Ge7C in C2/m, neutral C vacancy, 32-atom cell by DFT (PBEsol) -> average outward movement of the atoms coordinating the defect site -0.240 Å, largest host-atom relaxation distance 1.681 Å
(010)-oriented Pd3Rb2Se4 surface in Fddd, 11.3 Å slab by revPBE -> work function Φ 3.79 eV
ordered Si0.5Ge2.5N4 in Cc by DFT (PBEsol) -> a 8.162 Å, b 14.06 Å, c lattice constant 5.899 Å, conventional-cell β 90.11 °
(10-10)-oriented TaTiN2 surface in P-3m1, 12.7 Å slab by r²SCAN+SOC (remark: doubtful: it includes the strain energy of another functional's geometry) -> surface energy per unit area 2.08 J/m2
Al2GaP2As in Imm2, (010) surface, 5.9 Å film by DFT (PBEsol) -> electron affinity χ 5.04 eV
(010)-oriented NiPtGeSi surface in P21/m, 3.6 Å slab by DFT (PBEsol) -> work function Φ 4.57 eV
SnMn3 in P63/mmc by DFT (PBE) -> net magnetization 1.21 μ_B/atom
TaN, (10-10)-cut slab, ≈8 Å thick, Ta → W substitution at the outermost Ta sites by DFT (PBEsol) -> density of states N(E) averaged over approximately E_F ± 0.2 eV 0.732 states/eV per atom
rock-salt ScN in Fm-3m by DFT (PBEsol) -> V/N 11.2 A^3/atom [lab value: volume 10.94 Å³/atom (diffraction)]
B1 ScS by MACE-MPA-0 (machine-learned potential) -> V/N 17.6 A^3/atom [lab value: volume 17.23 Å³/atom (diffraction)]
W3SeS5, sheet by DFT (PBE) (remark: doubtful) -> electron affinity χ 3.97 eV
AlNi2As in Pmn21 by DFT (PBE) (remark: without LO-TO splitting) -> maximum zone-center phonon frequency (no LO-TO splitting) 338 cm-1
GaBBi2 in P3m1 by DFT (PBE) -> a 4.182 Å, c lattice constant 7.088 Å
TaNbSe8I in I422 by MACE-MPA-0 (machine-learned potential) -> V/N 28.7 A^3/atom
(100)-oriented PtIrSi2 surface in Pmn21, 3.5 Å slab by r²SCAN+rVV10 -> work function Φ 4.82 eV
AlGa2Li3SO5 in P1 by WC -> V/N 10.0 A^3/atom